DD-r2SCANH gives HfSeH2 (space group R-3m) (-3% biaxial strain in the (0001) plane, other dimensions held) a computed energy gap of 1.08 eV. HISS predicts that Ni2AgAl (space group Fmmm) has a computed energy gap of 0.00 eV. AM05 predicts that Ba2TiPtO6 (space group Fm-3m) has a computed energy gap of 0.81 eV. GW (G0W0@HSE06) predicts that Sc3In2GaN6 (space group P3m1) (+2.25% shear strain between [1-100] and [0001]) has a computed energy gap of 2.49 eV. GLLB-SC predicts that GaAl2N3 (space group P63mc) (-0.5% biaxial strain in the (0001) plane) has a computed energy gap of 5.11 eV. When GaAl2N3 (alloy, P63mc) is measured, the band gap is 4.87 eV (film, optical transmittance and reflectance). DFT-HSE06 predicts that Cd2GeS4 (space group I-4) has a computed energy gap of 2.79 eV. DFT-HSE06 predicts that PdCuSn2 (space group Fm-3m) has a computed energy gap of 0.00 eV. DFT-r2SCAN predicts that MgSc2In3 (space group P2/m) has a computed energy gap of 0.00 eV.